According to RPBE+D3, KLiH2S2 (space group #115) has an electron band mass of 0.49 m0.
At the r2SCAN level, ZrN (space group P63/mmc) (+1% uniaxial strain along [0001], other dimensions held) shows a nearest-neighbor distance averaged over all atoms of 2.303 Å, a shortest N nearest-neighbour distance of 2.303 Å and a maximum distance from N to its first-shell neighbors of 2.303 Å.
At the MACE-MPA-0 (machine-learned potential) level, Li2NbBiO6 (space group R3) shows an elastic stiffness c44 of 17.85 GPa, a polycrystalline Poisson's ratio ν (Hill average) of 0.328, a longitudinal sound velocity vl (polycrystalline) of 4.553 km/s, a polycrystalline transverse sound velocity of 2.305 km/s and a ΘD (elastic) of 332.0 K.
At the PBE level, GeSi5C6 (space group #157) shows a lattice constant a of 5.408 Å, a c-axis lattice parameter of 5.129 Å, a calculated density of 3.645 g/cm3, a nearest-neighbor distance averaged over all atoms of 1.904 Å, a shortest Si nearest-neighbour distance of 1.885 Å and a maximum distance from Si to its first-shell neighbors of 1.916 Å.
According to HSE06@PBE, HfPtS2Se2 (space group #6) (-1% uniaxial strain along [010]) has a theoretical smallest valence-to-conduction band gap at the same k-point of 1.258 eV.
According to PET-OMat-S (machine-learned potential), HfRuNiSi2 (space group #119) has a Voigt–Reuss–Hill shear modulus of 81.24 GPa, a VRH Young's modulus of 212.8 GPa, an elastic stiffness c11 of 261.1 GPa, an elastic stiffness c12 of 153.8 GPa, an elastic stiffness c13 of 132.2 GPa and an elastic stiffness c33 of 322.4 GPa.
At the optB88-vdW level, HfTi3Si3Ge (space group #6) shows a theoretical bandgap energy of 0.00 eV.
According to PBEsol, NbV3O8 (space group C2/m) has a ΔHf of -2.54 eV atom⁻¹.
At the PBEsol level, anti-La2O3-type Mg3Sb2 (-1.6% uniaxial strain along [0001]) shows a min. optical phonon freq. at Γ (imag. as negative) of 75.43 cm⁻¹.
According to EAM (force field), ZrTa2 (space group #139) (+3% uniaxial strain along [001]) has an E_strained − E_unstrained of 6.125 meV per atom and a uniaxial tensile stress (negative in compression) of 3.351 GPa.
According to PBE, Na2OsO4 (space group P-62m) (-1.2% biaxial strain in the (0001) plane) has a mean atomic volume of 12.2 Å³ per atom.
At the PET-OMAD-S (machine-learned potential) level, Sn3Ge5 (space group #6) (+1% biaxial strain in the (001) plane, other dimensions held) shows an E_strained − E_unstrained of 1.948 meV per atom and a half-trace of the in-plane stress tensor (compression negative) of 1.114 GPa.
At the rev-vdW-DF2 level, NbWTe4 (space group #187) (+1% uniaxial strain along [1-100]) shows an avg. transverse strain εT of -0.254 %.
According to PBE, Ni3In2 (space group #166) (+2.4% shear strain between [11-20] and [1-100]) has a nearest-neighbor distance averaged over all atoms of 2.597 Å, a shortest In nearest-neighbour distance of 2.621 Å and a maximum distance from In to its first-shell neighbors of 2.730 Å.
According to HSE06@PBE, Ga2AlP3 (space group #156) (+2.4% uniaxial strain along [1-100]) has a theoretical smallest valence-to-conduction band gap at the same k-point of 2.580 eV.
According to MACE-MPA-0 (machine-learned potential), Be3In (space group P-6m2) (on the lattice of Be3Al) (remark: doubtful: it relaxed to a cell whose proportions differ from the given one's by over 8%) has a min. optical phonon freq. at Γ (imag. as negative) of 147.8 cm⁻¹.
According to PBE, Ru2CuNi (space group #47) has a DOS within ~0.2 eV of EF of 1.236 states/eV per atom and a ⟨vF⟩ of 3.174 10⁵ m/s.
According to PBE, TlGaSeTe (space group #69) (+1% uniaxial strain along [100]) has an electron band mass of 0.46 m0.
At the r2SCAN level, cubic antiperovskite Na3OCl (+2% biaxial strain in the (001) plane) shows a total (electronic + ionic) dielectric constant of 19.4.
At the PET-MAD-S 1.6 (machine-learned potential) level, SrZnSi3 (space group I4mm) shows a ΔHf of -0.18 eV atom⁻¹.
According to PET-OMAD-S (machine-learned potential), cubic Rb3Bi (space group Fm-3m) (-0.8% uniaxial strain along [110]) has an E_strained − E_unstrained of -0.438 meV per atom and a uniaxial tensile stress (negative in compression) of 0.066 GPa.
According to PBE+D3(BJ), Ga4TeSe3 (space group #156) (+1% uniaxial strain along [0001]) has a lattice constant a of 3.853 Å, a c-axis lattice parameter of 16.12 Å, a calculated density of 5.154 g/cm3, a nearest-neighbor distance averaged over all atoms of 2.489 Å, a shortest Ga nearest-neighbour distance of 2.440 Å and a maximum distance from Ga to its first-shell neighbors of 2.621 Å.
At the HSE06 level, a sheet of SnSSe (+3% biaxial strain in its plane) (remark: doubtful) shows a CBM depth below vacuum of 5.29 eV.
When HInO2 (Pmn21) is measured, a = 3.27, b = 4.56, c = 5.26 Å (diffraction, on the paper's own axes). When unstrained HInO2 (Pmn21) is measured, the density is 6.25 g/cm³ (X-ray density). According to PBE, HInO2 (space group #31) (-2.4% biaxial strain in the (001) plane) has a lattice constant a of 3.257 Å, a cell parameter along the b axis of 4.531 Å, a c-axis lattice parameter of 5.479 Å, a calculated density of 6.072 g/cm3, a nearest-neighbor distance averaged over all atoms of 1.432 Å and a shortest H nearest-neighbour distance of 1.055 Å.